r2SCAN0 run on B₂NP [Pmn2₁, #31] finished: calculated Eg (direct) = 2.476 eV
rVV10 run on Sn₅GeAs₆ [Cm, #8] finished: ΔHf = -0.04 eV per atom
DFT (PBEsol) run on SrCdO₂ [R3̄m, #166], on the lattice of SrCaO2 finished: calculated Eg (direct) = 2.085 eV
DFT (PBEsol) run on BaSrZn₂SiGe [P3m1, #156] finished: mean atomic volume = 24.8 Å³ per atom
DFT (PBEsol) run on Zr₃NbN₄ [Pm3̄m, #221] finished: density = 7.651 g cm⁻³, mean nearest-neighbour (NN) spacing = 2.255 angstrom, unit cell dimension a = 4.510 angstrom, average of the 6 shortest interatomic distances from the Zr site = 2.255 angstrom
r2SCAN+rVV10 run on ordered HgS₀.₂₅Se₀.₇₅ [Cm, #8], on the lattice of Cd4SSe3 finished: calculated band gap Eg = 0.00 eV
DFT (PBEsol) run on PbTiO₃ [P2₁/m, #11], +3% biaxial strain in the (100) plane finished: static relative permittivity = 28.2; vs lab value: unstrained PbTiO3 (perovskite, P4mm): static permittivity = 200 (approximate value)
DFT-LDA run on CuPt-ordered GaP₀.₅As₀.₅ finished: calculated band gap Eg = 0.83 eV; vs lab value: GaP0.5As0.5 (alloy, F-43m): band gap = 2.0 eV (300 K)